{"compound": "BaSrTi2O6", "space_group": "Cm", "system": "-1.6% biaxial strain in the (010) plane", "method": "MACE-MPA-0 (machine-learned potential)", "volume [Å3/atom]": 12.6}
{"compound": "Br1 Na1 Si1 Sr2", "space_group": "No. 99", "method": "PET-MAD-S 1.6 (machine-learned potential)", "remark": "without LO-TO splitting", "top zone-centre optical mode [1/cm]": 257}
{"compound": "InGa2Al3N6", "space_group": "P3m1", "system": "-2.4% biaxial strain in the (10-10) plane", "method": "PET-OMat-S+D3(BJ) (machine-learned potential)", "strain energy Es [meV/atom]": 15.50, "mean in-plane stress (negative in compression) [GPa]": -9.105}
{"compound": "Mo3 Nb1 W2", "space_group": "No. 35", "system": "under biaxial strain of +3% in the (010) plane", "method": "r2SCAN", "distance from Mo to its farthest first-shell neighbor [Å]": 3.272, "ε⊥ (normal to the (010) plane) [%]": -2.678}
{"compound": "Ga1 N3 Sc1 Y1", "space_group": "No. 156", "method": "PBE", "electron effective mass m* [m₀]": 0.36}
{"compound": "Ba1 O2 Sn1", "space_group": "No. 99", "method": "PET-OMAD-S (machine-learned potential)", "volume [Å3/atom]": 17.9}
{"compound": "MnPd", "space_group": "C2/m", "method": "PET-OMat-S (machine-learned potential)", "remark": "not the ground state", "volume [Å3/atom]": 15.3, "experiment": "MnPd (P4/mmm): volume = 14.84 Å³/atom (diffraction)"}
{"compound": "S2 Sc1 Ta1", "space_group": "No. 187", "method": "TPSS", "remark": "doubtful: it includes the strain energy of another functional's geometry", "formation energy [eV/atom]": -0.98}